Q: What does PBEsol give for rhombohedral Zr2TaNb2N5 (No. 160) (-2.25% isotropic strain within the (0001) plane)?
A: The a-axis lattice constant is 3.079 Å, the c-axis length is 39.34 Å, the volumetric mass density is 9.551 g/cc, the average nearest-neighbor distance is 2.192 Å, the shortest bond length from Nb to its first coordination sphere is 2.181 Å and the longest center-to-vertex distance in the Nb coordination polyhedron is 2.223 Å.

As measured, LaMnO3 (phase not stated) at ambient pressure has a density of 6600 kg/m³ (298 K, theoretical density from lattice constants).
Task: estimate the PBE result for LaMnO3 (Pm-3m) (at 6 GPa).
Answer: a-axis lattice constant 3.861 Å, volumetric mass density 6.975 g/cc, average nearest-neighbor distance 2.091 Å, shortest bond length from O to its first coordination sphere 1.931 Å, longest center-to-vertex distance in the O coordination polyhedron 1.931 Å and (V − V_0)/V_0 -3.130 %

Q: What does PBE+D3(BJ) give for trigonal NbMoSe3Te (No. 156) (-1.6% isotropic strain within the (0001) plane)?
A: The a-axis lattice constant is 3.338 Å, the c-axis length is 13.04 Å, the volumetric mass density is 7.301 g/cc, the average nearest-neighbor distance is 2.587 Å, the shortest bond length from Te to its first coordination sphere is 2.780 Å and the longest center-to-vertex distance in the Te coordination polyhedron is 2.780 Å.

Task: estimate the PBEsol result for cubic ordered Ba0.5Sr0.5RuO3 (No. 225).
Answer: a-axis lattice constant 7.899 Å, volumetric mass density 7.051 g/cc, average nearest-neighbor distance 2.138 Å, shortest bond length from O to its first coordination sphere 1.975 Å and longest center-to-vertex distance in the O coordination polyhedron 1.975 Å

Task: estimate the PBE result for InGa5P3As3 (P3m1) (at 3 GPa).
Answer: a-axis lattice constant 3.975 Å, c-axis length 19.50 Å, volumetric mass density 4.862 g/cc, average nearest-neighbor distance 2.398 Å, shortest bond length from As to its first coordination sphere 2.441 Å and longest center-to-vertex distance in the As coordination polyhedron 2.623 Å

Task: estimate the PBEsol result for HfNb3N4 (R-3m) (at 6 GPa).
Answer: a-axis lattice constant 3.097 Å, c-axis length 30.38 Å, volumetric mass density 10.14 g/cc, average nearest-neighbor distance 2.186 Å, shortest bond length from N to its first coordination sphere 2.170 Å and longest center-to-vertex distance in the N coordination polyhedron 2.204 Å

Q: What does PBEsol give for rhombohedral SrAl2TiO6 (No. 155) (12 GPa)?
A: The a-axis lattice constant is 5.105 Å, the c-axis length is 12.54 Å, the volumetric mass density is 5.022 g/cc, the average nearest-neighbor distance is 1.890 Å and the average distance from the Ti site to its 3 nearest neighbors is 1.901 Å.

Measurements on FeP4 (C2/c) find a = 5.054, b = 10.407, c = 11.069 Å (crystal structure determination, on the paper's own axes). Measurements on FeP4 (monoclinic, P21/c) find a density of 4.13 g/cm³ (298 K, X-ray density).
Task: estimate the PBEsol result for β-iron tetraphosphide.
Answer: a-axis lattice constant 5.013 Å, length of lattice vector b 10.31 Å, c-axis length 10.98 Å, volumetric mass density 4.207 g/cc, average nearest-neighbor distance 2.187 Å and angle between the a and c axes of the conventional cell 90.93 degrees